According to rev-vdW-DF2, ordered In0.75Ga0.25Te0.25Se0.5S0.25 (P1) (remark: doubtful: the gap is so narrow that the bands may be inverted) has a mean electron mass of 0.09 m_e.

At the r²SCAN level, U2Cu4P5 (I4/mmm) shows a density of states within about 0.4 eV of the Fermi level of 0.558 states/eV per atom, a spin polarisation near the Fermi level of 51.35 % and a largest spin moment on one atom of 2.015 μB.

At the LDA level, ordered Ge0.875Sn0.125 (P-43m) shows a Poisson's ratio (Hill average) of 0.212, a Vickers hardness (empirical estimate) of 7.200 GPa, a longitudinal speed of sound in a polycrystal of 4.821 km/s, a transverse speed of sound in a polycrystal of 2.914 km/s and an elastic Debye temperature of 336.4 K.

According to HISS, Al2SiO5 (Cmcm) (on the lattice of Al2TiO5) has a calculated smallest direct gap of 7.834 eV and a hole mass (harmonic mean over directions) of 1.739 m_e. In the lab, unstrained Al2SiO5 (Pnma) shows a band gap of 9.1 eV (single crystal, XPS valence edge plus core-level electron energy loss onset).

At the PBEsol level, TlCrF6 (R-3) (+0.75% biaxial strain in the (0001) plane) shows a calculated band gap of 0.47 eV.

According to MACE-MPA-0 (machine-learned potential), ZnPdRuCa2 (Imm2) has an energy of formation of -0.32 eV/atom.

At the r²SCAN level, CdCu2SiTe4 (Fmm2) shows a median energy of the optical transitions of 3.662 eV.

According to r²SCAN, ordered Hg0.5Zn0.5S0.75Te0.25 (P4mm) has a reflectance at 589 nm of 27.38 %, a refractive index at 589 nm of 2.993, an extinction coefficient at 589 nm of 0.736, a refractive index at 193 nm of 1.943 and an extinction coefficient at 193 nm of 1.892.

According to MACE-MPA-0 (machine-learned potential), Ga2In2Sc3N7 (R3m) has an energy of formation of -0.74 eV/atom.

According to MS2, Nb2SrK2O7 (I4/mmm) (remark: doubtful: the pseudopotential, basis or grid may have caused an error) has a volume of 14.7 Å³/atom.

At the r2SCAN+SOC level, Ce2O2Cl5 (Cmmm) shows a density of states within about 0.2 eV of the Fermi level of 0.658 states/eV per atom.

According to PBEsol, Si8Ge3C3Sn2 (Pm) (at 1.5 GPa) has a density of states within about 0.4 eV of the Fermi level of 0.147 states/eV per atom.

At the r2SCAN+D3(BJ) level, C3H9In (P42/n) (at 4.5 GPa) shows a hole mass (harmonic mean over directions) of 1.260 m_e.

According to MACE-MPA-0 (machine-learned potential), ordered Cd0.125Mg0.875S0.75Se0.25 (P3m1) has a lowest optical phonon at the zone centre (negative if imaginary) of 26.45 cm⁻¹.

According to HSE06, PtGe6S2Se5 (C2/m) has a calculated band gap of 0.21 eV.

According to HSE06, ZrVCu2Ga4 (P4mm) (-1.5% uniaxial strain along [100]) has a calculated band gap of 0.00 eV.